| compound | space group | system | functional | remark | result | lab value |
|---|---|---|---|---|---|---|
| ScIn2GaO6 | No. 146 | (0001)-plane biaxial strain: +1.2% | GGA-PBE | - | lattice constant a 5.446 Å; lattice constant c 14.25 Å; density 5.993 g/cm³; mean distance to the nearest neighbour 2.063 Å; shortest distance from Ga to its first shell of neighbours 1.999 Å; longest distance from Ga to its first shell of neighbours 2.133 Å | - |
| ordered Sn0.5Ge0.5STe0.5Se0.5 | - | atomically thin sheet, uniaxial strain of +1% in the sheet plane, transverse to the shortest primitive vector | GGA-PBE | - | lattice constant a 3.647 Å; lattice constant b 13.11 Å; mean distance to the nearest neighbour 2.578 Å; height between the outermost atoms 3.946 Å; shortest distance from Te to its first shell of neighbours 2.830 Å; longest distance from Te to its first shell of neighbours 2.962 Å | - |
| MoRu4 | P-6m2 | +1% biaxial strain in the (0001) plane | GGA-PBEsol | - | lattice constant a 2.737 Å; lattice constant c 21.43 Å; density 11.95 g/cm³; mean distance to the nearest neighbour 2.646 Å; shortest distance from Ru to its first shell of neighbours 2.622 Å; longest distance from Ru to its first shell of neighbours 2.737 Å | - |
| alpha-MoSi2 | I4/mmm | at 4 GPa | GGA-PBEsol | - | lattice constant a 3.169 Å; lattice constant c 7.779 Å; density 6.468 g/cm³; mean distance to the nearest neighbour 2.575 Å; shortest distance from Mo to its first shell of neighbours 2.583 Å; longest distance from Mo to its first shell of neighbours 2.604 Å | MoSi2 (I4/mmm) at ambient pressure: density 6.26 g/cm³ (theoretical full density); MoSi2 (α, tetragonal, I4/mmm) at ambient pressure: a = 3.206, c = 7.845 Å |
| As | - | atomically thin sheet | DFT-LDA | - | lattice constant a 3.719 Å; lattice constant b 4.262 Å; mean distance to the nearest neighbour 2.444 Å; height between the outermost atoms 2.399 Å; shortest distance from As to its first shell of neighbours 2.444 Å; longest distance from As to its first shell of neighbours 2.496 Å | - |
| Hf2TiC3 | No. 164 | (0001)-plane biaxial strain: -0.75% | GGA-PBE | - | lattice constant a 3.201 Å; lattice constant c 7.896 Å; density 10.45 g/cm³; mean distance to the nearest neighbour 2.257 Å; shortest distance from Ti to its first shell of neighbours 2.219 Å; longest distance from Ti to its first shell of neighbours 2.219 Å | - |
| Ca3Mg2Ni13 | No. 166 | - | GGA-PBE | - | lattice constant a 4.924 Å; lattice constant c 36.11 Å | a = 4.978, c = 36.18 Å (X-ray diffraction) |
| LuEu2Ni2P3 | No. 63 | - | PBE+U | - | lattice constant a 4.022 Å; lattice constant b 11.23 Å; lattice constant c 13.55 Å | - |
| SnGe2Se3 | No. 12 | (010)-plane biaxial strain: +1.5% | GGA-PBE | - | lattice constant a 21.60 Å; lattice constant b 4.065 Å; lattice constant c 7.243 Å; density 5.546 g/cm³; mean distance to the nearest neighbour 2.828 Å; shortest distance from Sn to its first shell of neighbours 2.903 Å | - |
| Mo3WSe8 | Pmm2 | -1.5% biaxial strain in the (010) plane | PBE+D3(BJ) | - | lattice constant a 3.227 Å; lattice constant b 12.80 Å; lattice constant c 5.590 Å; density 7.934 g/cm³; mean distance to the nearest neighbour 2.518 Å; shortest distance from Se to its first shell of neighbours 2.516 Å | - |
| WCrSi4 | No. 65 | (001)-plane biaxial strain: +0.8% | DFT-LDA | - | lattice constant a 4.464 Å; lattice constant b 7.702 Å; lattice constant c 4.407 Å; density 7.632 g/cm³; mean distance to the nearest neighbour 2.528 Å; shortest distance from Si to its first shell of neighbours 2.492 Å | - |
| CaMgCo2Al8 | No. 65 | (001)-plane biaxial strain: +1% | GGA-PBE | - | lattice constant a 8.023 Å; lattice constant b 14.35 Å; lattice constant c 3.755 Å; density 3.059 g/cm³; mean distance to the nearest neighbour 2.533 Å; shortest distance from Co to its first shell of neighbours 2.297 Å | - |
| Ba3Rh2CrO9 | No. 194 | - | PBE+U | - | lattice constant a 5.753 Å; lattice constant c 14.25 Å | - |
| H4NBr | No. 215 | - | GGA-PBEsol | - | lattice constant a 3.959 Å; density 2.620 g/cm³; mean distance to the nearest neighbour 1.270 Å | a = 4 Å (diffraction); H4NBr (solid, Pm-3m): density 2.4314 g/cm³ (single crystal, 300 K) |
| SrTaNb2C6 | No. 8 | (010)-plane biaxial strain: -1.2% | GGA-PBE | - | lattice constant a 6.832 Å; lattice constant b 11.67 Å; lattice constant c 3.316 Å; density 6.965 g/cm³; mean distance to the nearest neighbour 1.728 Å; shortest distance from Sr to its first shell of neighbours 2.701 Å | - |
| LiFeF4 | No. 141 | under 2.5 GPa pressure | GGA-PBE | not the ground state | lattice constant a 6.312 Å; lattice constant c 6.737 Å; density 3.434 g/cm³; mean distance to the nearest neighbour 1.838 Å; shortest distance from F to its first shell of neighbours 1.825 Å; longest distance from F to its first shell of neighbours 1.902 Å | - |
| ordered Hf0.5Zr0.5O2 | No. 115 | under 2 GPa pressure | GGA-PBE | - | lattice constant a 3.595 Å; lattice constant c 5.223 Å; density 8.208 g/cm³; mean distance to the nearest neighbour 2.071 Å; shortest distance from O to its first shell of neighbours 2.066 Å; longest distance from O to its first shell of neighbours 2.076 Å | - |
| GaAl5N3P3 | No. 156 | - | GGA-PBEsol | - | lattice constant a 3.471 Å; lattice constant c 17.15 Å; density 3.151 g/cm³; mean distance to the nearest neighbour 2.036 Å | - |
| Nd5Mn2Rh3 | No. 199 | - | GGA-PBE | - | lattice constant a 9.881 Å | - |
| CaMnInF7 | No. 15 | - | PBE+U | - | lattice constant a 8.726 Å; lattice constant b 10.67 Å; lattice constant c 7.538 Å; β of the conventional cell 118.5 ° | - |
| Cu2ZnCrO4 | No. 20 | - | PBE+U | - | lattice constant a 8.068 Å; lattice constant b 8.580 Å; lattice constant c 6.439 Å | - |
| VTaO4 | Cmmm | at 15 GPa | GGA-PBEsol | - | lattice constant a 6.439 Å; lattice constant b 6.514 Å; lattice constant c 2.943 Å; density 7.962 g/cm³; mean distance to the nearest neighbour 1.939 Å | - |
| ordered Hf0.2Ti0.8S0.6Se1.4 | No. 156 | (0001)-plane biaxial strain: -2.4% | r²SCAN+D3(BJ) | - | lattice constant a 3.460 Å; lattice constant c 30.21 Å; density 5.401 g/cm³; mean distance to the nearest neighbour 2.500 Å; shortest distance from Ti to its first shell of neighbours 2.406 Å; longest distance from Ti to its first shell of neighbours 2.555 Å | - |
| ordered Mg0.25Cd0.25Zn0.5O | No. 156 | - | r2SCAN meta-GGA | - | lattice constant a 3.314 Å; lattice constant c 21.72 Å; density 5.329 g/cm³; mean distance to the nearest neighbour 2.003 Å; shortest distance from Cd to its first shell of neighbours 2.149 Å; longest distance from Cd to its first shell of neighbours 2.225 Å | - |